Simulation summary

Hf4CoAg in P4/mmm | DFT-PBEsol | V/N: 18.5 Å3/atom
InGa3P3Bi in R3m, No. 160 | HISS | V/N: 23.8 Å3/atom
Ca3SnSe4 in P4/mmm, No. 123, at p = 0.5 GPa | AM05 | V/N: 25.7 Å3/atom
Y3Ir2Cu in P4/mmm, No. 123 | hybrid DFT (HSE06) | V/N: 20.3 Å3/atom
Ca3CuSn2 in P4/mmm, No. 123 | hybrid DFT (HSE06) | V/N: 26.5 Å3/atom
MoVSe4 in P-6m2 | r2SCAN+rVV10 | V/N: 20.6 Å3/atom
MgCd4ZnSe6 in P3m1, No. 156 | PET-MAD-S 1.6 (machine-learned potential) | V/N: 27.4 Å3/atom
half-Heusler LuNiSb in F-43m, No. 216, at p = 8 GPa | optB86b-vdW | V/N: 18.8 Å3/atom [measured: LuNiSb (F-43m) at ambient pressure: volume 20.04 Å³/atom (diffraction)]
MgGa2GeN4 in I-42m, No. 121, -1.5% [001] uniaxial strain | BEEF-vdW | V/N: 11.9 Å3/atom
Ba2PdH4 in I4/mmm, No. 139 | LAK | V/N: 18.9 Å3/atom
RbLiZnF6 in P312, +0.75% uniaxial strain along [0001] | hybrid DFT (HSE06) | V/N: 16.0 Å3/atom
InNiSn in P4/nmm, No. 129 | DFT-PBEsol | V/N: 19.1 Å3/atom